At the r2SCAN+D3(BJ) level, Sc₃Br₂ClI₆ (Cm, no. 8) shows a V/N of 42 Å^3/atom.

At the rVV10 level, Ti₃S₃Se₂Te (P3m1, no. 156) shows a V/N of 22 Å^3/atom.

According to PBEsol, Ba3AlO4F (I4/mcm) has a V/N of 16 Å^3/atom.

According to SevenNet-l3i5 (machine-learned potential), Rb2PdF5 (P4/mmm) (-2.4% biaxial strain in the (100) plane) has a V/N of 20 Å^3/atom.

At the r2SCAN+D3(BJ) level, TiSn2Se6 (C2/m) shows a V/N of 25 Å^3/atom.

At the PBEsol+D3 level, Li₂TlGaTe₄ (I4̄, no. 82) (uniaxial strain ∥ [001]: +2%) shows a V/N of 31 Å^3/atom.

According to r2SCAN+D3(BJ)-ATM, Sc₅AlN₆ (Cmmm, no. 65) has a V/N of 11 Å^3/atom.

According to PBEsol, KNaLiAlH6 (F-43m) has a V/N of 11 Å^3/atom.

According to rSCAN, BaCu₂As₂ (P4/mmm, no. 123) has a V/N of 21 Å^3/atom.

At the r2SCAN+D3(BJ) level, A15 V3Au (Pm-3n) shows a V/N of 14 Å^3/atom. In the lab, V3Au (Pm-3m) shows a volume of 15.57 Å³/atom (diffraction).

At the PBEsol level, Y2C electride (R-3m) (-0.8% biaxial strain in the (0001) plane) shows a V/N of 22 Å^3/atom. Experiment gives unstrained Y2C (R-3m) a volume of 22.71 Å³/atom (diffraction).

According to r2SCAN+D4, pyrite-type silicon dioxide (at 6 GPa) has a V/N of 7 Å^3/atom. In experiments on SiO2 (P3221) at ambient pressure, the volume is 12.54 Å³/atom (diffraction).